Computed values

## double perovskite Ba2NiWO6
PBE+U results
calculated band-gap energy: 2.81 eV
observed: band gap = 3.2 eV (powder, UV-visible diffuse reflectance)

## Pb2ZrTiO6 (I4mm, tetragonal)
DFT-r2SCAN results
calculated band-gap energy: 2.58 eV

## InGa5N6 (Cm, monoclinic), uniaxial strain ∥ [001]: +2%
HSE06@PBE results
calculated band-gap energy: 2.22 eV

## AgCl (Fm-3m, cubic), keeping the AgBr lattice
HSE06@PBE results
calculated band-gap energy: 2.43 eV
observed: unstrained AgCl (rock-salt, Fm-3m): band gap = 3.2 eV (300 K, indirect)